Benchmark for Hf2Ge (I4/mcm)

Resistivity at 300 K. Experiment gives 40 μΩ cm (polycrystal, 293 K, four-probe). Calculations give 24 μΩ cm with the Boltzmann equation for a metal (on r2SCAN's electron-phonon coupling, with PBEsol's spin-orbit correction), 21.87 μΩ cm with DFT-PBEsol and 22.91 μΩ cm with DFT-r2SCAN.

Band gap. Experiment gives 0 eV (metallic, no gap). Calculations give 0.00 eV with DFT (LDA), 0.00 eV with HISS, 0.00 eV with MS-B86bl, 0.00 eV with DFT-r2SCAN, 0.00 eV with HSE12+SOC, 0.00 eV with DFT-PBE, 0.00 eV with DFT-HSE06, 0.00 eV with BLYP, 0.00 eV with optB88-vdW, 0.00 eV with rMS-RPBEl, 0.00 eV with RPBE, 0.00 eV with DFT-PBEsol, 0.00 eV with r2SCAN+SOC and 0.00 eV with TPSS.

Lattice constant c. In the lab it is 5.361 Å (CuAl2 type). Calculations give 5.276 Å with DFT-r2SCAN, 5.326 Å with DFT-PBE and 5.249 Å with DFT-PBEsol.